First-principles data

- Heusler Mn2VAl (space group Fm-3m): GGA-PBEsol max. atomic moment 1.29 μ_B, net magnetization 0.49 T, spin polarization ratio at the Fermi energy (absolute value) 92 %; vs experiment: ordered moment = 1.5 μB (for Mn, give or take 0.3, by neutron diffraction), saturation moment per atom = 0.485 μB (L21, 5 K)